First-principles data

With PBE+SOC, we obtain for ordered Ga0.5Al0.5P (Pmc2_1) (+1.12% [010]/[001] shear strain) a CBM effective mass of 0.32 m_e.

Calculations on monoclinic TaTe2 (C2/m) with r2SCAN+rVV10 (remark: doubtful: it includes the strain energy of another functional's geometry) yield a formation enthalpy of -0.40 eV per atom.

Calculations on InGa2AlO6 (Cm) with PBEsol yield a ⟨d⟩ from the In site to its 6 NNs of 2.183 Å.

Calculations on VWSe4 (P-6m2) with r2SCAN yield a net magnetization of 0.16 μ_B/atom.

With PBE, we obtain for RhCo2 (P-6m2) (uniaxial strain ∥ [0001]: +2%, transverse dimensions constant) a net magnetization of 1.39 μ_B/atom.

Calculations on Ti5Nb (Pmmm) ((010) in-plane biaxial strain of +2.4%) with PBE (remark: doubtful) yield a total energy per atom referenced to zero strain of 4.054 meV atom⁻¹.

With PBE0@PBE, we obtain for antifluorite K2Te ((110) in-plane biaxial strain of +0.5%) a calculated lowest direct band-gap energy E_dir of 3.550 eV.

Calculations on AgInSn2 (P-6m2) (uniaxially strained by -1% along [11-20]) with r2SCAN yield a volume per atom of 26.1 Å3/atom.

Calculations on Sc2AlN3 (I4/mmm) ((110) in-plane biaxial strain of -2.4%) with PBE yield a frequency of the lowest Γ-point optical mode (negative values denote imaginary frequencies) of -135.5 cm⁻¹.

Calculations on CsSnCl2Br perovskite (P4/mmm) with r2SCAN yield a calculated lowest direct band-gap energy E_dir of 0.704 eV. Experiment gives CsSnCl2Br (alloy, Pm-3m) a band gap of 2.42 eV (diffuse reflectance).

With optB88-vdW, we obtain for HfTe2 (P-3m1) an average DOS within approximately ±0.2 eV of the Fermi level of 0.195 states/eV per atom and a mean Fermi velocity ⟨vF⟩ of 3.745 10⁵ m/s.

Calculations on LaYH6O6 (P-6) with PBEsol yield a volume per atom of 9.2 Å3/atom.

With PBEsol, we obtain for otavite (CdCO3) ((0001) in-plane biaxial strain of +3%) a volume per atom of 11.6 Å3/atom. As measured, unstrained CdCO3 (R-3c) has a volume of 11.39 Å³/atom (diffraction).

Calculations on ordered Sn0.125Ge0.625Si0.25 (P3m1) (P3m1 configuration, 10% heteroatomic pairs) with SCAN yield a volume per atom of 23.5 Å3/atom.

With PBEsol, we obtain for InScZnO4 (R3m) an orientationally averaged effective hole mass (harmonic average) of 1.814 m_e.

With PBE, we obtain for FePdB2 (Amm2) a formation enthalpy of -0.10 eV per atom.

Calculations on L12 NbRu3 (Pm-3m) (at a pressure of 10 GPa) with optB88-vdW yield an average DOS within approximately ±0.2 eV of the Fermi level of 1.092 states/eV per atom and a mean Fermi velocity ⟨vF⟩ of 5.050 10⁵ m/s.

Calculations on TiVC2 (R-3m) (-1% biaxial strain in the (11-20) plane) with PBE yield a volume per atom of 9.4 Å3/atom.

Calculations on Sc2InN3 (P-3m1) (+2% uniaxial strain along [0001]) with r2SCAN yield a CBM effective mass of 0.53 m_e.

Calculations on RuCoNiSi6 (P3m1) (uniaxially strained by +2% along [1-100]) with SevenNet-l3i5 (machine-learned potential) yield a volume per atom of 13.7 Å3/atom.

With PBEsol, we obtain for Li6TeO6 (R-3) a calculated bandgap energy of 3.17 eV.

Calculations on ordered Sc0.5In0.5N (C2/m) with PBEsol yield a shortest Sc–X distance (X in the first shell) of 2.221 Å and a first-shell Sc bond distance (max.) of 2.303 Å.

Calculations on BiI3 (C2/m) with HSE06@PBE yield a calculated lowest direct band-gap energy E_dir of 2.936 eV. When BiI3 (R-3) is measured, the smallest direct gap is 1.96 eV (single crystal, spectroscopic ellipsometry).

Calculations on MnFe2Pt (P3m1) with PBE (remark: doubtful) yield an average nearest-neighbor distance ⟨dNN⟩ of 2.541 Å, a unit-cell edge length a of 2.638 Å, a lattice constant c of 8.494 Å and a ⟨d⟩ from the Pt site to its 12 NNs of 2.666 Å.